First-principles data

trigonal CoNi4Ru2Si4 (space group P3m1) | hybrid DFT (HSE06) | theoretical bandgap 0.0 eV
cubic LaAg5 (space group F-43m) | hybrid DFT (HSE06) | theoretical bandgap 0.0 eV
tetragonal ordered Si0.5Sn0.5 (space group I-4), +1.6% equibiaxial strain in (001) | GW (G₀W₀@HSE06) | theoretical bandgap 0.9 eV
cubic Li3Tl (space group Fm-3m) | hybrid DFT (HSE06) | theoretical bandgap 0.0 eV
monoclinic NaS8 (space group Cm), at a pressure of 1.5 GPa | hybrid DFT (HSE06) | theoretical bandgap 0.0 eV
AgPtB (space group P-3m1), -3% uniaxial strain along [11-20] | HSE12s | theoretical bandgap 0.0 eV
CaLaRu4Ge4 (space group P4/mmm) | PBEsol+DMFT | theoretical bandgap 0.0 eV
CoNi2Sn (space group P4/mmm), on the lattice of RhNi2Sn | DFT (LDA) | theoretical bandgap 0.0 eV
AlSBr (space group P21/m) | HSE06+D3 | theoretical bandgap 4.2 eV
C22H12N2O2S (space group P-1) | DSH | theoretical bandgap 2.3 eV
orthorhombic C3H5N3O8 (space group Cmc2_1), at a pressure of 4 GPa | HISS | theoretical bandgap 6.4 eV
orthorhombic AuF2 (space group Cmce) | rVV10 (remark: doubtful: a missing or small moment may come from starting with too little spin, or none) | theoretical bandgap 0.0 eV
orthorhombic H3GaNF3 (space group Aem2), (010) biaxial strain, ε∥ = +2.25%, ε⊥ = 0 | DFT (PBEsol) | theoretical bandgap 5.3 eV
PdPt5 (space group C2/m) | DFT (r2SCAN) | theoretical bandgap 0.0 eV
cotunnite HfO2 | PBE0-1/3 | theoretical bandgap 6.4 eV [measured: HfO2 (amorphous): band gap 5.7 eV (electron energy loss spectroscopy)]
orthorhombic Ni5Au3 (space group Cmmm) | HSE12s (remark: doubtful: the cell isn't fully relaxed) | theoretical bandgap 0.0 eV
C8H8O2Te2 (space group P-1), -1% biaxial strain in the (001) plane | rVV10 | theoretical bandgap 0.0 eV
tetragonal Ba2GaO3Br (space group P4/nmm) | hybrid DFT (HSE06) | theoretical bandgap 3.3 eV
SrCu2O3 (space group Cmmm), -1.5% uniaxial strain along [001] | hybrid DFT (HSE06) | theoretical bandgap 0.0 eV
tetragonal LaPtSn2Si (space group I4mm), same cell size and shape as LaPtGe2Si | DFT (PBEsol) | theoretical bandgap 0.0 eV
orthorhombic CdH2F4 (space group Fddd) | DFT (r2SCAN) | theoretical bandgap 5.6 eV
monoclinic Ti2W5 (space group C2/m), +0.8% [010] uniaxial strain | DFT (r2SCAN) | theoretical bandgap 0.0 eV
tetragonal Pt9AuSn2 (space group P4/mmm) | BLYP | theoretical bandgap 0.0 eV
tetragonal C2HgN2 (space group I-42d), shear strain of +4.5% between the [110] and [001] directions | r²SCAN+D3(BJ) | theoretical bandgap 4.9 eV
trigonal W2Mo2CrN5 (space group P3m1), -1.5% [0001] uniaxial strain | DFT (r2SCAN) | theoretical bandgap 0.0 eV
monoclinic Ba2BiNbO6 (space group C2/m) | DFT (PBEsol) | theoretical bandgap 2.0 eV [measured: Ba2BiNbO6 (double perovskite, R-3): band gap 2.8 eV (film, 300 K, UV-vis-NIR absorption)]
Mg2ZnAs2 (space group Ibam) | HSE12s | theoretical bandgap 0.2 eV
trigonal MgHg2Zn3Te6 (space group P3m1), (10-10) biaxial strain, ε∥ = -3.6%, ε⊥ = 0 | DFT (LDA) | theoretical bandgap 0.5 eV
C6H8N8O8 (space group C2/m), at 4.5 GPa | rVV10 | theoretical bandgap 0.7 eV
tetragonal VCoGe2 (space group P4/nmm), +0.5% equibiaxial strain in (001) | hybrid DFT (HSE06) | theoretical bandgap 0.0 eV
LaBiAl2O6 (space group P-3m1) | MS0 | theoretical bandgap 2.4 eV
cubic C4H12Br4FeP (space group F-43m), at a pressure of 1.5 GPa | evGW0@r²SCAN | theoretical bandgap 5.4 eV